Simulation summary

At the MACE-MPA-0 (machine-learned potential) level, Mg$_{4}$CdS$_{5}$ [R3m] shows a bulk modulus of 54 GPa.
At the LDA level, cadmium sulfide [F$\bar{4}$3m] (at the lattice parameters of CdSe) shows a bulk modulus of 36 GPa. Experimentally, unstrained CdS (P63mc) has a bulk modulus of 60.7 GPa.
According to MACE-MPA-0 (machine-learned potential), cubic BAs [F-43m] has a bulk modulus of 173 GPa. As measured, BAs (F-43m) has a bulk modulus of 142 GPa (cubic, single crystal).
According to r2SCAN, L12 AgAu$_{3}$ [Pm$\bar{3}$m] has a bulk modulus of 140 GPa.
According to revPBE, B2 WMo [Pm-3m] (started as CsCl type) has a bulk modulus of 284 GPa.
According to MACE-MPA-0 (machine-learned potential), TaLi$_{5}$Se$_{5}$ [C2/m] has a bulk modulus of 33 GPa.
At the SevenNet-0 (machine-learned potential) level, Cd$_{3}$Mg$_{2}$S$_{4}$Se [R3m] shows a bulk modulus of 50 GPa.
According to PET-OMat-S (machine-learned potential), monoclinic PdPtCo2O4 [C2/m, No. 12] has a bulk modulus of 188 GPa.
At the MACE-MPA-0 (machine-learned potential) level, cubic perovskite NbBaO$_{3}$ [Pm$\bar{3}$m] shows a bulk modulus of 156 GPa.
According to SevenNet-l3i5 (machine-learned potential), AlGa$_{2}$ScO$_{6}$ [Cm] has a bulk modulus of 150 GPa.
According to PET-OMAD-S (machine-learned potential), platinum [Fm$\bar{3}$m] has a bulk modulus of 264 GPa. Experiment gives Pt (Fm-3m) a bulk modulus of 275.3 GPa.
According to LDA, half-Heusler BiNiSc has a bulk modulus of 111 GPa.
According to PET-OMat-S (machine-learned potential), NiPd$_{3}$Co$_{2}$Fe$_{2}$ [P2/m] has a bulk modulus of 141 GPa.
At the PET-MAD-S 1.6 (machine-learned potential) level, MoWSe$_{6}$ [P4/mmm] shows a bulk modulus of 76 GPa.
According to PBEsol, Ga7P6As [Cm] has a bulk modulus of 83 GPa.
According to SevenNet-0 (machine-learned potential), SnHfS$_{4}$ [R$\bar{3}$m] has a bulk modulus of 88 GPa.
At the MACE-MPA-0 (machine-learned potential) level, Ga$_{2}$Co$_{6}$Mn$_{3}$Ge [P$\bar{3}$m1] shows a bulk modulus of 177 GPa.
According to PBEsol, Rb$_{2}$Cs$_{3}$Br$_{2}$I$_{3}$ [I4/mmm] has a bulk modulus of 11 GPa.
At the PBEsol level, HgMgO$_{2}$ [P3m1] shows a bulk modulus of 100 GPa.
According to PBEsol, wurtzite SiGe has a bulk modulus of 81 GPa.
According to PET-MAD-S 1.6 (machine-learned potential), Bi$_{2}$CuAg$_{5}$ [Pm] has a bulk modulus of 72 GPa.
At the PBEsol level, Pb$_{2}$GeSiO$_{8}$ [Cmm2] shows a bulk modulus of 178 GPa.
At the LAK level, fcc gold shows a bulk modulus of 100 GPa. In experiments on it, the bulk modulus is 173.2 GPa (fcc, 293 K).
According to MACE-MPA-0 (machine-learned potential), Al2GeSiO7 [Cm] has a bulk modulus of 161 GPa.